* monoclinic BaWN3 (space group No. 12), oxygen substitutional on nitrogen (ON) (next to 1 N), 1/18 substitution: PBEsol ΔE_sub -0.85 eV
* tetragonal TlInF3 (space group No. 139), (100) face, 4.3 Å thick film: HSE06 mean nearest-neighbor separation 2.178 Å, film thickness measured between the outermost atomic centers 4.613 Å, smallest interatomic separation 2.025 Å
* orthorhombic Ca2SnTe3 (space group No. 71), (100) face, 8.9 Å thick film: HSE06 valence band maximum below the vacuum level 4.13 eV
* monoclinic K2Sn3Te5 (space group No. 12): r2SCAN (remark: doubtful: the gap is so narrow that the bands may be crossed or inverted) calculated Eg 0.11 eV
* BaCuTeO6 (space group P312), (11-20) surface, 7.7 Å film: PBEsol density of states N(E) averaged over approximately EF ± 0.2 eV 0.681 states/eV per atom
* rhombohedral Li4SrAs2 (space group No. 166), (11-20) face, 10.9 Å thick film: PET-OMAD-S+D3(BJ) (machine-learned potential) surface energy γ 1.22 J/m^2
* triclinic CuAgCdGeSTe3 (space group No. 1): PBEsol+D3(BJ) (remark: doubtful: it includes the strain energy of another functional's geometry) excess enthalpy over a mechanical mixture of Cm Cu2CdGeSTe3 and Cm Ag2CdGeSTe3 -2.358 meV per atom
* SnPbCd8Se2Te8 (space group Cmmm): r2SCAN calculated Eg 0.00 eV
* trigonal YAgSe2 (space group No. 164): MACE-MPA-0+D3(BJ) (machine-learned potential) lowest zone-center optical phonon frequency (negative if imaginary) 54.32 cm^-1
* rhombohedral Pd12CuSn6 (space group No. 148), neutral nitrogen interstitial (N(i)), 38-atom supercell, referenced to the pure elements: r2SCAN ΔEf 2.28 eV
* YPt2Si (space group Pnma), (100) surface, 3.6 Å film: BLYP (remark: doubtful: it includes the strain energy of another functional's geometry) surface energy γ 1.17 J/m^2
* tetragonal SrPtAl6 (space group No. 123), neutral platinum on the aluminum site (PtAl) (5-fold site), 32-atom supercell, referenced to the pure elements: PBEsol (remark: doubtful) ΔEf -2.22 eV
* tetragonal V5Al3 (space group No. 139), (100) face, 9.1 Å thick film: r2SCAN work function φ 4.50 eV
* YSc2In3N6 (space group Pmm2), neutral Y-on-In antisite (site 1 of 3), 24-atom cell, from the pure elements: PBEsol ΔEf -3.99 eV
* MgCd2HgTe4 (space group I-42m): r2SCAN lattice constant a 6.560 Å, c lattice constant 13.00 Å
* orthorhombic CdSnO3, (100) face, 11.2 Å thick film: MS0 calculated direct band gap 1.419 eV; vs experiment: bulk CdSnO3 (Pnma): band gap = 3.0 eV (powder)
* monoclinic Sc3RhZn8 (space group No. 8), neutral scandium vacancy (VSc) (next to 3 Rh, 1 Sc and 12 Zn), periodic cell with 36 atoms: PBEsol density of states N(E) averaged over approximately EF ± 0.4 eV 0.556 states/eV per atom
* Mg6ZnAl (space group P-6m2): HSE12s density of states N(E) averaged over approximately EF ± 0.4 eV 0.330 states/eV per atom
* V2GaC MAX phase, (11-20) face, 5.8 Å thick film: LDA (remark: doubtful: it includes the strain energy of another functional's geometry) surface energy γ 3.08 J/m^2
* Pb3Sn2SSe4 (space group I4/mmm), neutral Pb-on-Sn antisite, 30-atom cell, from the pure elements: LDA ΔEf -0.26 eV
* trigonal HfSnPtS6 (space group No. 149), 2D sheet, 1 ML: rVV10 formation energy per atom -0.74 eV atom⁻¹
* monoclinic CoAg3Cu2 (space group No. 12), (110) face, 10.3 Å thick film: r2SCAN+rVV10 work function φ 4.27 eV
* trigonal ordered TaWS0.5Se3.5 (space group No. 156), neutral tantalum vacancy (VTa) (site 2 of 2), 48-atom supercell, referenced to the pure elements: r2SCAN+D3(BJ) ΔEf 4.10 eV
* trigonal IrNi3Se8 (space group No. 164): MS-PBEl density of states N(E) averaged over approximately EF ± 0.4 eV 0.395 states/eV per atom